Calculated properties

TiSi2-type RuAl2, +1.5% uniaxial deformation along [010] / mBEEF / volume: 14 Å³/atom
InGaAl3P5 [Imm2] / r2SCAN+D3(BJ)-ATM (remark: without LO-TO splitting) / top optical phonon: 475 cm-1
Mg2Pb4S3Se3 [Cm] / GW (G0W0 from r2SCAN) / computed smallest direct gap: 1.116 eV
VAu3Cu2 [P4/mmm] / PBEsol (remark: not the ground state; doubtful) / energy of formation: 0.0 eV/atom
ZrAlSe [P4/nmm] / r²SCAN / density of states within about 0.2 eV of the Fermi level: 0.457 states/eV per atom / Drude plasma energy (mean over directions): 4.208 eV / Drude plasma energy (in the basal plane): 5.045 eV / Drude plasma energy (along c): 1.484 eV / resistivity times mean free path, ρλ (mean over directions): 18.74 10⁻¹⁶ Ω m² / resistivity times mean free path, ρλ (in the basal plane): 13.83 10⁻¹⁶ Ω m²
rock-salt AgCl [Fm-3m], +1.6% uniaxial strain along [111], other dimensions held / r²SCAN / computed band gap: 1.5 eV; vs expt.: unstrained AgCl (Fm-3m): band gap 3.0 eV
CuAl2Se4 [I-42m] / PET-OMAD-S (machine-learned potential) (remark: without LO-TO splitting) / top optical phonon: 388 cm-1
Hg3As2I2 [C2/m] / LDA (remark: without LO-TO splitting) / top optical phonon: 225 cm-1
Hf2V3Co [R-3m], -1% uniaxial strain along [11-20] / HSEsol / computed band gap: 0.0 eV
Ba2LuNbO6 [Fm-3m] / BEEF-vdW / volume: 15 Å³/atom
SrCaBr2 [R-3m], +1.5% uniaxial deformation along [1-100] / PBEsol / density of states within about 0.2 eV of the Fermi level: 0.616 states/eV per atom / mean Fermi velocity: 3.356 10⁵ m/s / energy relative to the unstrained cell: 0.447 meV/atom / uniaxial stress, positive in tension: 0.246 GPa
Sn2GeSi [C2] / PBEsol / volume: 27 Å³/atom